Computed values

[r2SCAN+rVV10] Be1 C1 N2 [Cm]: volume = 9.0 Å³/atom
[r²SCAN] Mn3 Si2 [I4/mmm]: largest atomic moment = 4.02 μB, magnetisation = 1.42 T, size of the spin polarisation at Fermi level = 11 %, lead of parallel spins over the best other order = 41.3 meV per magnetic atom
[r²SCAN] Ge4 Li1 Mn4 Zn4 [Imm2] (remark: the magnetic order is undecided): net moment = 0.00 μB/atom
[r2SCAN+rVV10] Br6 Cl1 Cr3 Te1 [P3m1]: calculated band gap = 1.52 eV
[r²SCAN] Cl3 Li1 Sc1 [Fddd]: volume = 20.9 Å³/atom
[r2SCAN+U] Mo1 O6 Ra2 Ti1 [I4/mmm]: net moment = 0.00 μB/atom
[r2SCAN+U] SrFeAlO4 [P63]: volume = 14.7 Å³/atom
[r²SCAN] As1 Fe1 Tl1 [P-1]: volume = 22.7 Å³/atom
[GGA-PBE] F6 Na1 P1 [Fm-3m]: density = 2.23 g/cm³, energy above competing phases = -107 meV/atom, cohesive energy = 4.16 eV/atom; vs measured: density = 2.369 g/cm³ (298 K)
[r2SCAN+U] Cl3 W1 [R-3c]: volume = 22.9 Å³/atom
[GGA-PBE] Pt3Ga [I4/mcm]: energy of formation = -0.44 eV/atom; vs measured: Pt3Ga (Pm-3m): formation enthalpy = -165 kJ/mol (powder, direct synthesis calorimetry at 1373 K)
[r²SCAN] Ba3 Mo2 N2 O5 [Imm2]: energy of formation = -2.18 eV/atom
[r2SCAN+U] Ca1 Co2 O4 [Fd-3m]: shear modulus = 39 GPa, Young's modulus = 109 GPa
[r²SCAN] B4 P1 Ta1 V2 [P-6m2]: shear modulus = 220 GPa, Young's modulus = 519 GPa
[r²SCAN] Al1 Pb1 Rh2 [P6_3/mmc]: energy of formation = -0.41 eV/atom
[GGA-PBE] Rb2AuP [Cmcm]: volume = 32.7 Å³/atom
[r²SCAN] CsTcH8 [P2/m]: Bader charge of H = -0.23 e
[r2SCAN+U] F11 Rb7 V2 [I4/mmm]: energy of formation = -2.98 eV/atom
[r2SCAN+U] Ba2CaUO6 [Fm-3m]: bulk modulus = 106 GPa
[HSE] LiMnO3 [C2/m]: volume = 10.1 Å³/atom
[r2SCAN+rVV10] Cl3 O1 W1 [P4_2/n]: shear modulus = 15 GPa, Young's modulus = 37 GPa
[GGA-PBEsol] B2 Nd1 Rh6 Tl1 [Fm-3m] (remark: 4f moments left out): net moment = 0.00 μB/atom
[r2SCAN+rVV10] NH4Br phase IV: net moment = 0.00 μB/atom
[r²SCAN] Co1 Sc2 Si2 [C2/m] (remark: the magnetic order is undecided): largest atomic moment = 0.65 μB, magnetisation = 0.02 T, size of the spin polarisation at Fermi level = 29 %, lead of parallel spins over the best other order = 1 meV per magnetic atom
[r²SCAN] F4 Fe1 Na1 [Fdd2]: net moment = 0.00 μB/atom
[GGA-PBE] Bi1 O6 Re2 [C2/c]: net moment = 0.00 μB/atom
[HSE] Ca2 Mg1 O7 Si2 [C2/c]: energy of formation = -3.02 eV/atom; vs measured: Ca2 Mg1 O7 Si2 (akermanite, P-421m): formation enthalpy = -3865.6 kJ/mol (298 K, calorimetry)
[a learned potential, on a structure that the potential relaxed and DFT didn't] LiO [Pnnm]: volume by a learned potential, on a structure that it relaxed and DFT didn't = 8.79 Å³ per atom, formation energy by a learned potential, on a structure that it relaxed and DFT didn't = -1.616 eV per atom, energy above rivals by a learned potential, on a structure that it relaxed and DFT didn't = 28 meV per atom; vs measured: Li2O2 (P63/mmc): formation enthalpy = -636 kJ/mol (298 K); LiO (P63/mmc): volume = 8.47 Å³/atom (diffraction)
[r²SCAN] NaCa2Al6 [I41/amd]: volume = 21.0 Å³/atom
[GGA-PBE] BaFe2O4 [Ama2]: density = 4.57 g/cm³, energy above competing phases = 2 meV/atom, cohesive energy = 5.32 eV/atom; vs measured: BaFe2O4 (hexagonal, P63/mmc): density = 4.78 g/cm³ (298 K, X-ray)
[GGA-PBE] Ir3 Mg1 [P6_3/mmc]: bulk modulus = 232 GPa
[r²SCAN] Al3 Cu1 Rh4 [Pmmm]: shear modulus = 102 GPa, Young's modulus = 264 GPa